Computed values

Calculations on Mn2Si (P4/nmm) with r²SCAN yield a largest local moment of 3.50 μ_B, a μ_0M of 0.00 T, an absolute DOS spin polarization at E_F of 0.00 % and a magnetic energy difference ΔE = E_other − E_FM (lowest-energy other order) of -241 meV per magnetic atom.
Calculations on Sr5Bi3O (I4/mcm) with r²SCAN+rVV10 yield a largest local moment of 0.20 μ_B, a μ_0M of 0.00 T and a magnetic energy difference ΔE = E_other − E_FM (lowest-energy other order) of -7 meV per magnetic atom.
With r²SCAN, we obtain for FeRh (P4/nmm, #129) a largest local moment of 3.16 μ_B, a μ_0M of 1.79 T, an absolute DOS spin polarization at E_F of 46 % and a magnetic energy difference ΔE = E_other − E_FM (lowest-energy other order) of 16.2 meV per magnetic atom. Measurements on FeRh (CsCl type, Pm-3m) find an ordered moment of 3.17 μB (for Fe, ferromagnetic state above 320 K, near-equiatomic). Measurements on FeRh (CsCl-type, Pm-3m) find a saturation moment per atom of 1.85 μB (polycrystal, 52.0 at.% Rh; high-temperature ferromagnetic phase, extrapolated to 0 K, magnetization).
Calculations on Fe9Ni8Te4 (P4/m, #83) with r²SCAN yield a largest local moment of 2.99 μ_B, a μ_0M of 1.15 T, an absolute DOS spin polarization at E_F of 35 % and a magnetic energy difference ΔE = E_other − E_FM (lowest-energy other order) of 37 meV per magnetic atom.
Calculations on Ta4MoS10 (Cm, #8) with r²SCAN+rVV10 (remark: the magnetic order is undecided) yield a largest local moment of 0.33 μ_B, a μ_0M of 0.08 T, an absolute DOS spin polarization at E_F of 39 % and a magnetic energy difference ΔE = E_other − E_FM (lowest-energy other order) of 0.0 meV per magnetic atom.
Calculations on CoHf2N4 (Fd-3m, #227) with r²SCAN yield a largest local moment of 2.79 μ_B, a μ_0M of 0.00 T, an absolute DOS spin polarization at E_F of 0.00 % and a magnetic energy difference ΔE = E_other − E_FM (lowest-energy other order) of -94 meV per magnetic atom.
With HSE06, we obtain for Ca7Cu8ZnO16 (P-4m2, #115) a largest local moment of 0.66 μ_B and a μ_0M of 0.00 T.
With r²SCAN+U, we obtain for Ca2MgV4Si8O22F2 (C2/m, #12) a largest local moment of 2.25 μ_B, a μ_0M of 0.00 T and a magnetic energy difference ΔE = E_other − E_FM (lowest-energy other order) of -80 meV per magnetic atom.
Calculations on BaEuO2 (R-3m, #166) with r²SCAN (remark: the magnetic order is undecided) yield a largest local moment of 6.56 μ_B, a μ_0M of 0.00 T, an absolute DOS spin polarization at E_F of 0.00 % and a magnetic energy difference ΔE = E_other − E_FM (lowest-energy other order) of -1 meV per magnetic atom.
With r²SCAN+U, we obtain for Ca12Cr11TaO48 (C222, #21) (remark: the magnetic order is undecided) a largest local moment of 0.18 μ_B and an absolute DOS spin polarization at E_F of 100 %.
Calculations on Cu2MnTi3Se8 (R-3m) with r²SCAN yield a largest local moment of 4.05 μ_B, a μ_0M of 0.20 T, an absolute DOS spin polarization at E_F of 86 % and a magnetic energy difference ΔE = E_other − E_FM (lowest-energy other order) of 67 meV per magnetic atom.
Calculations on Nd2Ir2O7 (Cmc21) with r²SCAN (remark: 4f moments left out; the magnetic order is undecided) yield a largest local moment of 0.44 μ_B, a μ_0M of 0.14 T, an absolute DOS spin polarization at E_F of 43 % and a magnetic energy difference ΔE = E_other − E_FM (lowest-energy other order) of -1 meV per magnetic atom. Experimentally, Nd2Ir2O7 (pyrochlore, Fd-3m) has an ordered moment of 2.4 μB (powder, for Nd, neutron scattering).